Computed values

tetragonal WTaAl2 [P4/mmm], at the lattice parameters of TiTaAl2 by PBEsol → basal-plane ρλ 7.785 10⁻¹⁶ Ω m², c-axis resistivity scaling figure of merit (ρ_0λ) 9.307 10⁻¹⁶ Ω m²
wurtzite InN [P63mc], +1.2% biaxial strain in the (0001) plane by PBEsol on HSE06 bands+SOC → isotropically averaged electron mobility μ_e at room temperature 5063 cm² V⁻¹ s⁻¹, average electron mobility in the strained plane at room temperature 5484 cm² V⁻¹ s⁻¹, out-of-plane electron mobility at room temperature under in-plane strain 4221 cm² V⁻¹ s⁻¹, directionally averaged hole mobility at room temperature 53.81 cm² V⁻¹ s⁻¹, hole mobility μ_⊥ at room temperature (perpendicular to the strain plane) 69.52 cm² V⁻¹ s⁻¹ [experiment: unstrained InN (P63mc): electron mobility 3300 cm²/(V s); unstrained InN (wurtzite, P63mc): hole mobility 30 cm²/(V s) (300 K)]
rock-salt SrSe [Fm-3m] by GW (G₀W₀@PBE) → computed E_g (direct) 4.096 eV [experiment: smallest direct gap 4.47 eV (single crystal, optical spectra)]
orthorhombic B3NP2 [Imm2] by PBEsol (remark: doubtful) → total (electronic + ionic) dielectric constant 9.8
TaVAl6 [Cmmm] by PET-OMAD-S (machine-learned potential) → shear modulus (VRH average) 90.13 GPa, isotropic Young's modulus in the Voigt–Reuss–Hill (VRH) scheme 218.8 GPa, highest Gamma-point phonon wavenumber of the calculated cell 402.8 1/cm, energy relative to the composition-weighted average of VAl3 and TaAl3 in their I4/mmm forms 5.984 meV/atom, ν_VRH 0.214, longitudinal sound velocity v_l (polycrystalline) 6.754 km/s
antifluorite magnesium silicide, ε_[001] = +3%, uniaxial by HSE06 → computed electronic band gap 0.51 eV [experiment: unstrained Mg2Si (antifluorite, Fm-3m): band gap 0.77 eV (0 K, indirect)]
tetragonal ordered Zr0.5Ti0.5N [P4/mmm], SL with (m, n) = (1, 1) by PBEsol → cell volume per atom 10.7 Å³ per atom
WC-type tantalum arsenide by PBEsol → cell volume per atom 17.0 Å³ per atom
D022 vanadium trialuminide, ε_biax = +3% in the (001) plane by PW91 → mean Fermi velocity ⟨v_F⟩ 2.048 10⁵ m/s, E(ε) − E(0) 23.99 meV/atom, mean in-plane stress (negative in compression) 7.829 GPa
tetragonal TaIrRh2 [P4/mmm] by TPSS → density of states N(E) averaged over approximately E_F ± 0.2 eV 0.447 states/eV per atom, mean Fermi velocity ⟨v_F⟩ 5.667 10⁵ m/s
hexagonal tungsten carbide, ε_biax = +2.25% in the (10-10) plane by revPBE → density of states N(E) averaged over approximately E_F ± 0.2 eV 0.132 states/eV per atom, directionally averaged bare plasma frequency 2.931 eV, mean ρ_0 × λ over crystal directions 32.41 10⁻¹⁶ Ω m², E(ε) − E(0) 27.85 meV/atom, mean in-plane stress (negative in compression) 17.82 GPa
CsCl-type LaCd [Pm-3m], at 1 GPa by PET-OMAD-S (machine-learned potential) (remark: without LO-TO splitting) → ω_max(Γ) 104 1/cm
NaNO2 [Imm2], +0.5% biaxial strain in the (010) plane by r2SCAN (remark: doubtful) → a-axis length 3.474 Å, shortest bond length from Na to its first coordination sphere 2.428 Å, longest Na bond length in the first coordination shell 2.570 Å [experiment: NaNO2 (Imm2): a = 3.665, b = 5.358, c = 5.67 Å (diffraction, on the paper's own axes)]
half-Heusler HfPtGe by PBEsol → compression modulus 164 GPa
NaCl-type barium telluride, ε_[110] = +1.5%, uniaxial by LDA → hole conductivity effective mass (directional harmonic mean) 0.335 m_e, E(ε) − E(0) 1.055 meV/atom, uniaxial stress σ (positive in tension) 0.556 GPa
rock-salt ScS [Fm-3m] by r2SCAN → cell volume per atom 17.7 Å³ per atom [experiment: volume 17.23 Å³/atom (diffraction)]
cubic yttrium phosphide [Fm-3m] by r2SCAN (remark: doubtful) → electron-phonon coupling strength λ 0.086, conduction-electron mean free path at room temperature 33.59 nm
rhombohedral ordered Si0.5Ge0.5 [R-3m] by PET-OMAD-S (machine-learned potential) → compression modulus 76 GPa
cubic CdAu5 [F-43m] by PET-OMat-S (machine-learned potential) → shear modulus (VRH average) 17.47 GPa, isotropic Young's modulus in the Voigt–Reuss–Hill (VRH) scheme 49.77 GPa, second-order elastic constant C11 124.3 GPa, second-order elastic constant C12 101.9 GPa, second-order elastic constant C44 23.55 GPa, ν_VRH 0.424
fluorite-type lutetium dihydride by PBEsol (remark: without LO-TO splitting) → ω_max(Γ) 1205 1/cm [experiment: highest zone-centre phonon 1200 cm⁻¹ (powder, Raman spectroscopy)]
coloradoite (mercury telluride), 8 GPa by PBEsol → compression modulus 80 GPa [experiment: HgTe (zincblende, F-43m) at ambient pressure: bulk modulus 43 GPa]
half-Heusler ScNiSb, 7.5 GPa by PBEsol → a-axis length 5.921 Å, mass density 7.211 g cm⁻³, average nearest-neighbor distance 2.564 Å, shortest bond length from Ni to its first coordination sphere 2.564 Å, longest Ni bond length in the first coordination shell 2.564 Å, relative volume variation -5.582 % [experiment: ScNiSb (F-43m) at ambient pressure: a = 6.07 Å (X-ray diffraction)]
hexagonal lanthanum scandate [P-6m2] by PET-OMAD-S (machine-learned potential) → second-order elastic constant C44 27.41 GPa, ν_VRH 0.364, longitudinal sound velocity v_l (polycrystalline) 6.500 km/s, transverse sound velocity v_t of the polycrystalline aggregate 3.010 km/s, Debye temperature from elastic constants 380.7 K
B2 ScAg [Pm-3m], 10 GPa by revPBE → cell volume per atom 18.7 Å³ per atom [experiment: ScAg (Pm-3m) at ambient pressure: volume 19.86 Å³/atom (diffraction)]
α-sodium molybdate by r2SCAN → computed E_g (direct) 4.774 eV [experiment: optical gap 4.57 eV (absorption edge from [F(R)hv]^2 plot, UV-Vis diffuse reflectance)]
tetragonal ordered Sc0.5In0.5N [I-42d] by LDA → formation energy from the elements -1.07 eV per atom
γ''-NbNi3 by PET-OMAD-S (machine-learned potential) → cell volume per atom 11.9 Å³ per atom [experiment: volume 12.14 Å³/atom (diffraction)]
Sr3SnTe4 [Pm-3m] by PBEsol → hole conductivity effective mass (directional harmonic mean) 0.087 m_e, shear modulus (VRH average) 20.87 GPa, isotropic Young's modulus in the Voigt–Reuss–Hill (VRH) scheme 52.77 GPa, highest Gamma-point phonon wavenumber of the calculated cell 137.4 1/cm, ν_VRH 0.264, longitudinal sound velocity v_l (polycrystalline) 3.516 km/s
rhombohedral Li3Zn2 [R-3m] by RPBE → density of states N(E) averaged over approximately E_F ± 0.2 eV 0.337 states/eV per atom, directionally averaged bare plasma frequency 6.566 eV, bare in-plane plasma frequency ω_p,ab 7.337 eV, intraband plasma energy for polarisation parallel to the c axis 4.658 eV, mean ρ_0 × λ over crystal directions 10.22 10⁻¹⁶ Ω m², basal-plane ρλ 8.619 10⁻¹⁶ Ω m²
zinc-blende aluminum arsenide by GLLB-SC → computed electronic band gap 2.52 eV [experiment: band gap 2.16 eV (approximate)]
zinc-blende gallium phosphide [F-43m], 0.5 GPa by HSE06@PBE → computed electronic band gap 2.24 eV [experiment: GaP (sphalerite, F-43m) at ambient pressure: band gap 2.24 eV (298 K)]
B3N2As [I-4m2] by PET-OMAD-S (machine-learned potential) → compression modulus 248 GPa